[HSE06] MgZnO2 [No. 59], +0.75% biaxial strain in the (100) plane: computed band gap = 4.15 eV [lab value: MgZnO2 (alloy, P63mc): band gap 4.5 eV (film)]
[r²SCAN+rVV10] In2As2STe5 [R3m]: computed band gap = 0.25 eV
[r2SCAN] CuAuCdSiTe4 [No. 82]: computed band gap = 0.37 eV
[HSE06] PdCuSb2 [No. 164], on the lattice of PdAuSb2: computed band gap = 0.00 eV
[HISS] ilmenite-type lithium metaniobate: computed band gap = 6.45 eV [lab value: LiNbO3 (trigonal, R3c): band gap 4.0 eV]
[HSE06] Al2PSb [R3m]: computed band gap = 1.02 eV
[HSE06] NaHS (sodium sulfhydrate) [No. 5]: computed band gap = 4.28 eV
[r2SCAN] MgZn5GeO8 [No. 71]: computed band gap = 2.23 eV
[LDA] Ag2NiSi [No. 194]: computed band gap = 0.00 eV
[HSE06] Y2LuAlO6 [No. 148]: computed band gap = 5.85 eV
[AM05] Al3P2As [No. 44]: computed band gap = 1.40 eV
[HISS] Sc3IrRuTl [I4/mmm]: computed band gap = 0.00 eV
[HSE06] SiGeO4 [No. 18]: computed band gap = 5.53 eV
[HSE06] CoSi (cobalt monosilicide) [No. 71], on the lattice of RuSi: computed band gap = 0.00 eV
[HSE06] Sc2NiAs [No. 38], -3% biaxial strain in the (001) plane, other dimensions held: computed band gap = 0.00 eV
[HSE06] TiAlSe [No. 129]: computed band gap = 0.00 eV
[B1WC] Sc5AgS8 [No. 216]: computed band gap = 2.43 eV
[HSE06] HfIr3 [Pm-3m], at 2 GPa: computed band gap = 0.00 eV
[PBEsol+DMFT] Heusler TiCo2Ga, +1.5% biaxial strain in the (001) plane: computed band gap = 0.00 eV
[HSE06] K2InF5 [No. 123]: computed band gap = 6.77 eV
[r2SCAN] MgVCl6 [No. 148], on the lattice of MgCrCl6 (remark: doubtful: the run may have ended in a false, metastable or unconverged electronic or spin state): computed band gap = 0.00 eV
[HSEsol] NiSbTe [No. 31]: computed band gap = 0.00 eV
[PBEsol] Y2CuZnP2O2 [No. 115]: computed band gap = 0.00 eV
[r2SCAN] GdMnCo4 [F-43m] (remark: not the ground state): computed band gap = 0.00 eV